PBEsol predicts that Na8Mo2N4SO3 in P1 has a heat of formation of -1.02 eV atom⁻¹.

r²SCAN+SOC gives neutral V$_{\mathrm{Ag}}$ (site 2 of 4) in Pt$_3$Ag$_2$ in P1 (30-atom simulation cell) a D(E) averaged from about 0.4 eV below to about 0.4 eV above E$_F$ of 0.809 states/eV per atom.

LDA gives neutral Vac$_{\mathrm{Nb}}$ in Ta$_2$NbVN$_4$ in Pmm2 (32-atom simulation cell) a D(E) averaged from about 0.4 eV below to about 0.4 eV above E$_F$ of 0.313 states/eV per atom, a total magnetization of the cell of 0.009 μB and a largest atomic spin magnetic moment of 0.006 μB.

r2SCAN gives As$_{\mathrm{Sb}}$ (site 1 of 2) in In$_6$AlP$_5$Sb$_2$ in P1 (1 out of 4) a calculated maximum bandgap in the neighbourhood of the Fermi energy of 0.587 eV and a calculated gap between the highest occupied and lowest unoccupied levels of 0.587 eV.

r²SCAN+SOC predicts that neutral V$_{\mathrm{Pd}}$ (site 1 of 4) in LaPd$_9$In$_2$ in P4/mmm (24-atom supercell, referenced to the pure elements) (remark: doubtful: it includes the strain energy of another functional's geometry) has an E$_{form}$ of 1.16 eV.

r²SCAN+D4 gives ordered Hg$_{0.5}$Zn$_{0.5}$S$_{0.25}$Te$_{0.75}$ in Cm (remark: doubtful: the gap is so narrow that the bands may be inverted) a directionally averaged hole effective mass (harmonic mean) of 0.111 m_e.

HSE06 predicts that a (100) surface slab of CuFeSb (around 8 Å in thickness) has a calculated band gap of 0.00 eV.

LDA gives D019 Ni$_3$Al a D(E) averaged from about 0.4 eV below to about 0.4 eV above E$_F$ of 1.078 states/eV per atom, a spin polarization ratio near the Fermi energy of -10.46 % and a largest atomic spin magnetic moment of 0.115 μB. Measurements on Ni3Al (cubic Cu3Au type (L1_2), Pm-3m) find an ordered moment of 0.075 μB (for Ni, magnetisation).